Calculations on rhombohedral ordered Sn3P0.5As1.5 (R-3m, rhombohedral) with GGA-PBE yield an atomic volume of 30.9 Å³/atom. Calculations on IrCoSi2 (P21) (+0.5% biaxial strain in the (001) plane) with GGA-PBEsol yield an atomic volume of 12.0 Å³/atom. In experiments on unstrained LaTaO4 (Cmc21), the volume is 13.63 Å³/atom (diffraction). With r²SCAN, we obtain for monoclinic lanthanum tantalate (P2/c, monoclinic) (-1% uniaxial strain along [001]) an atomic volume of 13.8 Å³/atom. Experiment gives Ba2YNbO6 (Fm-3m) a volume of 14.99 Å³/atom (diffraction). Calculations on Ba2YNbO6 (Fm-3m) with GGA-PBE yield an atomic volume of 15.4 Å³/atom. Calculations on trigonal CdHg2Se3 (P3m1, trigonal) with GGA-PBEsol yield an atomic volume of 28.8 Å³/atom. Calculations on hexagonal NbCu (P-6m2, hexagonal) with LDA yield an atomic volume of 14.4 Å³/atom. Calculations on monoclinic ordered Sn0.5Si0.5O2 (C2, monoclinic) (+2% biaxial strain in the (010) plane) with LDA yield an atomic volume of 17.8 Å³/atom. Calculations on rhombohedral LiPTe2 (R3m, rhombohedral) with PET-MAD-S 1.6 (machine-learned potential) yield an atomic volume of 29.8 Å³/atom.